Calculated properties

Cs3Sc2Br9 (space group P63/mmc); HSE06; volume: 38.0 Å³ per atom
LaMnSbO$_6$ (space group No. 149); r2SCAN+U; volume: 13.2 Å³ per atom
LaAgOSe (space group No. 129); r2SCAN; volume: 20.1 Å³ per atom
Ba2NiPtO6 (space group P-3m1); r2SCAN+U; volume: 14.3 Å³ per atom
KLaCu$_2$Sb$_2$S$_6$ (space group No. 31); r2SCAN+rVV10; volume: 22.6 Å³ per atom
CsGdIn$_7$Ga$_3$Te$_{12}$ (space group No. 23); r2SCAN+rVV10; volume: 32.6 Å³ per atom
Cr$_4$GaB$_4$ (space group No. 59); r2SCAN; volume: 8.9 Å³ per atom
EuInCl$_3$ (space group No. 63); r2SCAN+rVV10; volume: 29.5 Å³ per atom
MgAl$_2$HfN$_4$ (space group No. 166); r2SCAN; volume: 11.0 Å³ per atom
RbCu2PaS4 (space group Cmcm); r2SCAN; volume: 24.5 Å³ per atom
BeGaPSe (space group No. 160); r2SCAN+rVV10; volume: 18.8 Å³ per atom
BaMn$_2$Co$_4$Ge$_2$ (space group No. 123); r2SCAN; volume: 16.7 Å³ per atom
ErPt$_3$ (space group No. 221); r2SCAN; volume: 16.8 Å³ per atom; vs measured: volume 16.63 Å³/atom (diffraction)
CaZrSb$_2$ (space group No. 166); r2SCAN; volume: 28.3 Å³ per atom
TaVO$_3$ (space group No. 161); r2SCAN; volume: 11.0 Å³ per atom
Ni2SiO4 (space group Imma); r2SCAN+U; volume: 9.5 Å³ per atom; vs measured: Ni2SiO4 (Pnma): volume 10.10 Å³/atom (298 K, diffraction)